Calculated properties

In₂GaAlO₆ in R3, +1.5% biaxial strain in the (11-20) plane | DFT-PBEsol (remark: doubtful) | orientationally averaged effective hole mass (harmonic average) 1.775 m_e
Ga4TeSe3 in P3m1 | HSE06@PBE | computed direct gap Eg,dir 0.847 eV
IrO2 in P42/mnm | DFT-PBE | average volume per atom 11 Å^3/atom; vs experimental value: volume 10.68 Å³/atom (diffraction)
Ba₂ZrTiO₆ in Amm2, +3% biaxial strain in the (001) plane | DFT-PBEsol | electron effective mass 1.53 m_e
CdI2-type tin(IV) selenide, -1% biaxial strain in the (0001) plane | PBEsol+D3(BJ) | average volume per atom 24 Å^3/atom; vs experimental value: unstrained SnSe2 (P-3m1): volume 25.64 Å³/atom (diffraction)
PdNi₃Ge₂Si₂ in Pm, +1.6% biaxial strain in the (100) plane | DFT-PBEsol (remark: doubtful) | total energy per atom referenced to zero strain 5.077 meV per atom
VNi₃Te₈, 2D sheet, +1.5% biaxial strain in its plane | DFT (LDA) | work function Φ 4.7 eV
LaScHf₂O₇ in C2, -0.8% uniaxial strain along [010] | DFT-PBEsol | first-shell O bond distance (max.) 2.281 Å | average Poisson strain 0.139 %
ScVZn₂ in P4/mmm, +3.6% shear strain between [100] and [001] | DFT-PBEsol | mean distance to the closest neighbouring atom 2.660 Å | shortest V–X distance (X in the first shell) 2.612 Å | first-shell V bond distance (max.) 2.666 Å
hafnium zirconate in P4̄m2 | DFT-PBE | average volume per atom 11 Å^3/atom
gamma-platinum dibismuthide, -1.2% biaxial strain in the (0001) plane | DFT-PBE | average DOS within approximately ±0.2 eV of the Fermi level 0.415 states/eV per atom | mean in-plane stress σ∥ (positive = tensile) -1.223 GPa
cadmium metastannate in R3c | SevenNet-0 (machine-learned potential) | E_f -1.4 eV per atom
TiNbMo₄ in P2/m, at 1.5 GPa | DFT (r2SCAN) | average volume per atom 16 Å^3/atom
Cr₂OSCl₂ in Pmm2 | HSEsol | computed bandgap 2.3 eV
AlBP₂, 2D sheet | HSE06@PBE | CBM depth below vacuum 3.3 eV
MnFe₂Ni₉ in P3̄m1, -0.75% biaxial strain in the (0001) plane | DFT-PBEsol | unit cell dimension a 4.905 Å | c 6.083 Å | density ρ 9.105 g/cm3 | mean distance to the closest neighbouring atom 2.447 Å | shortest Fe–X distance (X in the first shell) 2.453 Å | first-shell Fe bond distance (max.) 2.468 Å